Computed values

Cd4MgO5 in R3m, at 8 gigapascals by r2SCAN → lattice parameter a 3.397 angstrom, unit cell dimension c 43.63 angstrom, crystallographic density Dx 6.329 g/cc, mean nearest-neighbour distance 2.080 angstrom, avg. NN distance at the Mg site (4 neighbors) 1.997 angstrom
Mn2AlSi in I4/mmm, spins alternating (110) planes by PBEsol (remark: doubtful: a label or description may not fit the structure that was computed) → lattice parameter a 3.921 angstrom, unit cell dimension c 6.000 angstrom
BiSbTe2Se2 in Cm, at 1.5 GPa by PBEsol (remark: doubtful: the cells may differ in a second way, such as a distortion that only some of them made, so their differences needn't come from the stated change) → lattice parameter a 14.87 angstrom, b 4.022 angstrom, unit cell dimension c 5.982 angstrom, crystallographic density Dx 7.402 g/cc, mean nearest-neighbour distance 2.781 angstrom, minimum first-shell coordination distance d_min of Se 2.646 angstrom
C4H10Se in P2_1, at 3 gigapascals by rVV10 → lattice parameter a 4.987 angstrom, b 4.736 angstrom, unit cell dimension c 10.08 angstrom, crystallographic density Dx 1.934 g/cc, mean nearest-neighbour distance 1.149 angstrom, minimum first-shell coordination distance d_min of Se 1.490 angstrom
SrPt4As6 in C2/c by r2SCAN → lattice parameter a 8.639 angstrom, b 8.376 angstrom, unit cell dimension c 12.04 angstrom, crystallographic density Dx 10.04 g/cc, mean nearest-neighbour distance 2.497 angstrom, β (conventional cell) 90.89 degrees; vs experiment: a = 8.582 Å (X-ray diffraction, on the paper's own axes)
SrAuIn in Pnma, biaxial ε∥ = +1.5%, (001) plane by r2SCAN → lattice parameter a 7.842 angstrom, b 4.883 angstrom, unit cell dimension c 8.330 angstrom, crystallographic density Dx 8.317 g/cc, mean nearest-neighbour distance 2.981 angstrom, minimum first-shell coordination distance d_min of Sr 3.232 angstrom
SnPb7Se4Te4 in Pm, biaxial ε∥ = -0.8%, (010) plane by r2SCAN+rVV10 → lattice parameter a 8.851 angstrom, b 4.480 angstrom, unit cell dimension c 13.26 angstrom, crystallographic density Dx 8.007 g/cc, mean nearest-neighbour distance 3.079 angstrom, minimum first-shell coordination distance d_min of Sn 2.980 angstrom
Mg4ZrAg5 in P4/mmm by r2SCAN → lattice parameter a 3.173 angstrom, unit cell dimension c 18.17 angstrom, crystallographic density Dx 6.605 g/cc, mean nearest-neighbour distance 2.869 angstrom, minimum first-shell coordination distance d_min of Ag 2.851 angstrom, longest Ag bond length in the first coordination shell 3.541 angstrom
chalcopyrite CGSe in I-42d by HSE06 → lattice parameter a 5.645 angstrom, unit cell dimension c 11.11 angstrom, crystallographic density Dx 5.464 g/cc, mean nearest-neighbour distance 2.429 angstrom, minimum first-shell coordination distance d_min of Ga 2.427 angstrom, longest Ga bond length in the first coordination shell 2.427 angstrom; vs experiment: a = 5.618 Å, density 5.56 g/cm³ (chalcopyrite)
LiNbO3-type magnesium titanium trioxide, biaxial ε∥ = +2%, (0001) plane by HSE06 → lattice parameter a 5.161 angstrom, unit cell dimension c 13.53 angstrom, crystallographic density Dx 3.837 g/cc, mean nearest-neighbour distance 1.897 angstrom, minimum first-shell coordination distance d_min of O 1.851 angstrom, longest O bond length in the first coordination shell 2.162 angstrom; vs experiment: MgTiO3 (LiNbO3-type, R3c): a = 5.077, c = 13.716 Å (quenched from 21 GPa and 1600 °C, measured at ambient pressure, powder X-ray diffraction); unstrained MgTiO3 (geikielite, ilmenite type, R-3): density 3.896 g/cm³ (299 K, X-ray diffraction)
C26H8F4N4S2 in P2_1/c by HSE06+D3 → lattice parameter a 7.910 angstrom, b 7.129 angstrom, unit cell dimension c 18.91 angstrom, crystallographic density Dx 1.629 g/cc, mean nearest-neighbour distance 1.239 angstrom, β (conventional cell) 99.25 degrees; vs experiment: a = 7.963, b = 7.062, c = 19.111 Å (on the paper's own axes)
CoNi5Al in I4mm by r2SCAN → lattice parameter a 2.534 angstrom, unit cell dimension c 23.79 angstrom, crystallographic density Dx 8.248 g/cc, mean nearest-neighbour distance 2.458 angstrom
C10H6Cl2N2S2 in P-1, at 2 GPa by r2SCAN+D3(BJ) → lattice parameter a 5.871 angstrom, b 6.952 angstrom, unit cell dimension c 12.25 angstrom, crystallographic density Dx 1.973 g/cc, mean nearest-neighbour distance 1.300 angstrom, minimum first-shell coordination distance d_min of N 1.294 angstrom
WPS5 in C2/c by r2SCAN → lattice parameter a 7.577 angstrom, b 10.29 angstrom, unit cell dimension c 8.643 angstrom, crystallographic density Dx 4.103 g/cc, mean nearest-neighbour distance 2.138 angstrom, β (conventional cell) 115.7 degrees
TaS2 in R-3m by r2SCAN+D3(BJ) → lattice parameter a 3.363 angstrom, unit cell dimension c 35.88 angstrom, crystallographic density Dx 6.947 g/cc, mean nearest-neighbour distance 2.465 angstrom, minimum first-shell coordination distance d_min of Ta 2.465 angstrom, longest Ta bond length in the first coordination shell 2.465 angstrom; vs experiment: a = 3.32 Å (γ, C19 type, X-ray diffraction); TaS2 (phase not stated): density 6.86 g/cm³
Hf2VS6 in R-3, biaxial ε∥ = -1.5%, (0001) plane by rev-vdW-DF2 → lattice parameter a 5.972 angstrom, unit cell dimension c 17.32 angstrom, crystallographic density Dx 5.591 g/cc, mean nearest-neighbour distance 2.426 angstrom, minimum first-shell coordination distance d_min of V 2.401 angstrom, longest V bond length in the first coordination shell 2.401 angstrom
BaCaGeS4 in P21/m by r2SCAN → lattice parameter a 6.653 angstrom, b 6.756 angstrom, unit cell dimension c 8.394 angstrom, crystallographic density Dx 3.495 g/cc, mean nearest-neighbour distance 2.418 angstrom, β (conventional cell) 107.7 degrees
Au2Pb3 in P63/mmc by r2SCAN → lattice parameter a 4.753 angstrom, unit cell dimension c 13.84 angstrom, crystallographic density Dx 12.45 g/cc, mean nearest-neighbour distance 2.934 angstrom, minimum first-shell coordination distance d_min of Au 2.864 angstrom, longest Au bond length in the first coordination shell 3.095 angstrom
SrPtTeO6 in P312 by r2SCAN → lattice parameter a 5.237 angstrom, unit cell dimension c 5.406 angstrom, crystallographic density Dx 6.548 g/cc, mean nearest-neighbour distance 2.016 angstrom
K4Ta3NbO12 in Im-3m by HSE06 → lattice parameter a 7.972 angstrom, crystallographic density Dx 6.451 g/cc, mean nearest-neighbour distance 2.157 angstrom
Zr3Ga3Al2 in Pmmm, biaxial ε∥ = +0.75%, (100) plane by r2SCAN → lattice parameter a 3.997 angstrom, b 4.235 angstrom, unit cell dimension c 8.651 angstrom, crystallographic density Dx 6.086 g/cc, mean nearest-neighbour distance 2.842 angstrom, minimum first-shell coordination distance d_min of Ga 2.780 angstrom
Ta3Ru in P4/mmm, -1.5% biaxial strain in the (001) plane by r2SCAN → lattice parameter a 3.156 angstrom, unit cell dimension c 6.672 angstrom, crystallographic density Dx 16.09 g/cc, mean nearest-neighbour distance 2.769 angstrom, minimum first-shell coordination distance d_min of Ta 2.752 angstrom, longest Ta bond length in the first coordination shell 3.450 angstrom
TiNbSi2As2 in P4mm by r2SCAN → lattice parameter a 3.483 angstrom, unit cell dimension c 7.881 angstrom, crystallographic density Dx 6.025 g/cc, mean nearest-neighbour distance 2.598 angstrom
YRu in Pm-3m by r2SCAN → lattice parameter a 3.392 angstrom, crystallographic density Dx 8.080 g/cc, mean nearest-neighbour distance 2.938 angstrom, shortest interatomic distance involving Ru 2.938 angstrom